Calculated properties

compound & symmetry & theory & V/N [A^3/atom] & measured \\
\hline
orthorhombic Y$_{3}$Ge$_{5}$ & - & r2SCAN meta-GGA & 21.5 & - \\
Ra2OsO6 & Fm-3m & r2SCAN meta-GGA & 16.5 & - \\
CuFeF$_{6}$ & R$\bar{3}$ & r2SCAN+U & 11.9 & - \\
CdPuCl$_{6}$ & C2/m & r2SCAN+rVV10 & 27.4 & - \\
LiTi$_{2}$O$_{4}$ & P2/m & r2SCAN+U & 10.7 & LiTi2O4 (Fd-3m): volume 10.55 Å³/atom (diffraction) \\
Ti$_{6}$NbGa$_{5}$ & Immm & r2SCAN meta-GGA & 15.9 & - \\
C$_{18}$H$_{24}$N$_{6}$O$_{6}$S$_{2}$ & P$\bar{1}$ & r2SCAN+rVV10 & 9.6 & - \\
Mg$_{4}$Rh$_{2}$AlSi & P$\bar{6}$m2 & r2SCAN meta-GGA & 17.1 & - \\
Y2FeIrSi2 & P-4m2 & r2SCAN meta-GGA & 18.4 & - \\
TlAgB$_{2}$Cl$_{8}$ & R$\bar{3}$ & r2SCAN+rVV10 & 22.4 & - \\
ludwigite Ni$_{2}$MnO$_{2}$(BO$_{3}$) & - & r2SCAN+U & 9.4 & - \\
Mg$_{4}$NiAg$_{2}$ & R$\bar{3}$m & r2SCAN meta-GGA & 18.5 & - \\
ScSbO$_{3}$ & C2/c & r2SCAN meta-GGA & 13.9 & - \\
K$_{2}$H(BH$_{4}$) & Imm2 & r2SCAN meta-GGA & 14.0 & - \\
Tl2AgAuTe2 & P-6m2 & r2SCAN+rVV10 & 29.2 & - \\
Rb2SrPaS4 & P2/m & r2SCAN+rVV10 & 29.5 & - \\